{"compound": "ordered Mg0.5Zn0.5O", "space_group": "Cm", "system": "ε_[100] = -2%, uniaxial", "method": "DFT-PBEsol", "cell volume per atom [Å3/atom]": 11.8}
{"compound": "K2NbO6Ta", "space_group": "P4/mmm", "method": "DFT-PBEsol", "cell volume per atom [Å3/atom]": 12.7}
{"compound": "CaHf2O6Sr", "space_group": "P4/mmm", "system": "pressure: 8 GPa", "method": "DFT (LDA)", "cell volume per atom [Å3/atom]": 12.8}
{"compound": "ordered Ga0.5Al0.5P", "space_group": "P-4m2", "system": "+1% (001) biaxial strain", "method": "rSCAN", "cell volume per atom [Å3/atom]": 20.7}
{"compound": "C4Nb3Zr3", "space_group": "P3m1", "method": "DFT-PBEsol", "cell volume per atom [Å3/atom]": 14.1}
{"compound": "F6NaTlZn2", "space_group": "Pmm2", "system": "pressure: 5 GPa", "method": "WC", "cell volume per atom [Å3/atom]": 12.6}
{"compound": "germanium difluoride", "space_group": "Pnma", "system": "ε_[010] = -1.5%, uniaxial", "measured": "unstrained GeF2 (P212121): volume = 16.73 Å³/atom (diffraction)", "method": "rev-vdW-DF2", "cell volume per atom [Å3/atom]": 15.9}
{"compound": "RbCo2As2", "space_group": "I4/mmm", "method": "PET-OMat-S (machine-learned potential)", "cell volume per atom [Å3/atom]": 20.9}
{"compound": "CuSnO2", "space_group": "P4mm", "system": "-1.2% biaxial strain in the (001) plane", "method": "r2SCAN+D3(BJ)", "cell volume per atom [Å3/atom]": 15.8}
{"compound": "zinc-blende ZnSe", "space_group": "F-43m", "system": "+2% biaxial strain in the (001) plane", "measured": "unstrained ZnSe (F-43m): volume = 22.55 Å³/atom (diffraction)", "method": "Stillinger-Weber (force field)", "cell volume per atom [Å3/atom]": 23.2}
{"compound": "ordered Hf0.25Zr0.75Se2", "space_group": "C222", "method": "DFT (r2SCAN)", "cell volume per atom [Å3/atom]": 26.9}
{"compound": "Cd5MgSe3Te3", "space_group": "P3m1", "method": "PBE+D3(BJ)", "remark": "doubtful: the cell isn't fully relaxed", "cell volume per atom [Å3/atom]": 31.5}